trigonal BiAgNF (No. 156) / LDA / calculated VBM–CBM gap 1.05 eV
monoclinic NiCdCl4 (No. 12), uniaxial [010] strain of +2.4% / LDA / maximum local spin moment 1.378 μB / strain energy Es 2.567 meV per atom / σ (uniaxial, tension positive) 1.672 GPa
theta-alumina (No. 12), uniaxial [001] strain of +1% / PET-OMAD-S (machine-learned potential) / volume per atom 9.5 Å3/atom; vs experiment: unstrained Al2O3 (C2/m): volume = 9.37 Å³/atom (diffraction)
ScCu2GaO4 (P312) / HSE06 / calculated smallest valence-to-conduction band gap at the same k-point 3.080 eV
ordered GeS0.25Se0.25Te0.5, 2D sheet / rev-vdW-DF2 / lattice parameter a 4.032 Å / average distance from each atom to its closest neighbor 2.578 Å / geometric thickness (center to center of the outermost atoms) 8.398 Å
GaAl2N3 (Cm), +0.75% biaxial strain in the (010) plane / HSE06@PBE / calculated smallest valence-to-conduction band gap at the same k-point 4.635 eV; vs experiment: GaAl2N3 (alloy, P63mc): band gap = 4.87 eV (film, optical transmittance and reflectance)
rutile germanium dioxide, (001) in-plane biaxial strain of -1% / PBEsol / lattice parameter a 4.383 Å / length of lattice vector c 2.905 Å / theoretical density 6.226 g cm⁻³ / average distance from each atom to its closest neighbor 1.887 Å / minimum distance from O to its nearest neighbors 1.887 Å / longest O bond length in the first coordination shell 1.894 Å; vs experiment: unstrained GeO2 (argutite (tetragonal), P42/mnm): a = 4.395, c = 2.852 Å; unstrained GeO2 (tetragonal, P42/mnm): density = 6.239 g/cm³ (298 K)
rhombohedral CuNaK3Cl6 (No. 166) / SCAN (remark: doubtful: it includes the strain energy of another functional's geometry) / formation energy from the elements -1.75 eV/atom